Calculated properties

TiFe3 in Pm-3m, No. 221; DFT (PBEsol); volume per atom 11.5 Å³/atom
CsBiSSe in R3m, No. 160; r2SCAN+SOC; calculated bandgap energy 0.95 eV
ZrCuSiP in P4/nmm, No. 129; RPA@r2SCAN; E_form -0.75 eV atom⁻¹
CaYCu2Ga4 in Amm2, No. 38; DFT (PBEsol); DOS within ~0.2 eV of EF 0.296 states/eV per atom
HgTlN3O6 in R3, No. 146; DFT (PBEsol); volume per atom 14.7 Å³/atom
In3Al3P4As2 in P3m1, No. 156; DFT-LDA; calculated bandgap energy 0.81 eV
Ag12AuIn3 in P4/mmm, No. 123; SOGGA; volume per atom 17.2 Å³/atom
Sc5Ag4Si in P4/mmm; PET-OMat-S (machine-learned potential); second-order elastic constant C44 33.64 GPa; ν (Hill average) 0.421
Fe4PdMn4 in I4/mmm; SevenNet-l3i5 (machine-learned potential); volume per atom 11.2 Å³/atom
CsBaHgBi in F-43m, No. 216; WC; harmonic average of the effective mass of holes over crystal directions 0.327 m_e
ZrCo5 in F-43m, -2.4% uniaxial strain along [111]; hybrid DFT (HSE06); magnetic moment per atom 1.29 μ_B/atom
C10H8Cl2F2N2Pt in P-1, No. 2, pressure: 0.5 GPa; rVV10 (remark: without LO-TO splitting); highest phonon wavenumber at q = 0 (without LO–TO splitting) 3162 1/cm
Ca4Au2Se in P21/m; hybrid DFT (HSE06); DOS within ~0.4 eV of EF 0.365 states/eV per atom
AuScTe2 in I-42d, No. 122; SevenNet-l3i5 (machine-learned potential) (remark: without LO-TO splitting); highest phonon wavenumber at q = 0 (without LO–TO splitting) 211 1/cm
Ti5MoCo4 in P4/mmm, No. 123; SevenNet-0 (machine-learned potential); second-order elastic constant C44 12.45 GPa; ν (Hill average) 0.444; polycrystalline longitudinal sound velocity 5.392 km/s; shear sound speed (polycrystalline) 1.708 km/s; ΘD (elastic) 241.8 K
C18H10Br2N2O4 in P2_1/c, No. 14, pressure: 0.5 GPa; rVV10; volume per atom 10.7 Å³/atom; vs observed: C18H10Br2N2O4 (P21/c) at ambient pressure: volume 11.16 Å³/atom (300 K, diffraction)